When Ga2In3P4As (space group Imm2, #44) ((001) in-plane biaxial strain of -0.5%) is calculated with LDA, the calculated smallest direct gap is 0.318 eV. We ran r²SCAN on RbClF (space group I4/mmm, #139) (lattice parameters set to KClF values) and found that its calculated smallest direct gap is 3.486 eV. As measured, MoTe2 (P63/mmc) has a smallest direct gap of 1.06 eV (roughly, as the A exciton's energy, at an unstated temperature, by spectroscopic ellipsometry, on exfoliated multilayer flakes). We ran HSEsol on 2H-MoTe2 (space group P63/mmc, #194) ([1-100], [0001] shear strain component = +4.5%) and found that its calculated smallest direct gap is 1.403 eV. We ran HSE12s on SrZn4S5 (space group C2/m) and found that its calculated smallest direct gap is 2.303 eV. We ran HSE06 on Ba5Se4Te (space group I4/m) and found that its calculated smallest direct gap is 2.758 eV, its hole mass (harmonic mean over directions) is 0.482 m_e, its shear modulus (Hill average) is 21.35 GPa, its Young's modulus (Hill average) is 53.49 GPa, its elastic constant C11 is 74.83 GPa and its elastic constant C12 is 20.31 GPa. We ran DD-PBE0 on ThRb2Cl4IBr (space group Cm, #8) and found that its calculated smallest direct gap is 7.144 eV. We ran r²SCAN on In2Na2Se3Te (space group C2, #5) and found that its calculated smallest direct gap is 1.890 eV. When HgI3 (space group C2, #5) is calculated with HSE06 (remark: doubtful: it relaxed to a cell whose proportions differ from the given one's by over 8%), the calculated smallest direct gap is 2.847 eV. When tetragonal SrC2 (space group I4/mmm, #139) ((001) in-plane biaxial strain of -4.5%) is calculated with HSE06, the calculated smallest direct gap is 3.532 eV, the energy relative to the unstrained cell is 32.55 meV/atom and the mean in-plane stress, positive in tension is -6.757 GPa. We ran SCAN on YAl3C3 (space group P63/mmc) (on the lattice of ScAl3C3) (remark: doubtful: the gap is so narrow that the bands may be crossed or inverted) and found that its calculated smallest direct gap is 1.055 eV. When In0.5Ga0.5N (alloy, wurtzite, P63mc) is measured, the band gap is 1.75 eV (film, 295 K, optical absorption). We ran GW (G₀W₀@r²SCAN) on GaInN2 (space group I-42d, #122) and found that its calculated smallest direct gap is 1.281 eV. When SrRbCsSe2O8 (space group R3m, #160) is calculated with TASK, the calculated smallest direct gap is 5.954 eV.